DFT results

| Formula | Symmetry | System | experiment | Functional | Volume [Å³ per atom] |
|---|---|---|---|---|---|
| moissanite-6H (silicon carbide) | - | at p = 7.5 GPa | SiC (6-layer polytype, P63mc) at ambient pressure: volume = 10.36 Å³/atom (diffraction) | r2SCAN meta-GGA | 10 |
| orthorhombic OsIr$_{3}$ | Cmmm | - | - | r2SCAN meta-GGA | 14 |
| orthorhombic MoCu | Amm2 | - | - | DFT (PBEsol) | 14 |
| tetragonal Hf$_{2}$GaSb$_{3}$ | P$\bar{4}$m2 | at p = 4.5 GPa | - | PET-MAD-S 1.6 (machine-learned potential) | 21 |
| CaTi2Ir2 | I4/mmm | at 2.5 GPa | - | HSE06 hybrid DFT | 19 |
| CCl2F2 | Fdd2 | at 3 GPa | - | HSE06+D3(BJ) | 16 |
| hcp rhodium | - | at p = 8 GPa | Rh (Fm-3m) at ambient pressure: volume = 13.75 Å³/atom (diffraction) | GFN1-xTB (tight binding) | 14 |
| trigonal Ge$_{4}$S$_{3}$SeTe$_{4}$ | P3m1 | - | - | r2SCAN+rVV10 | 24 |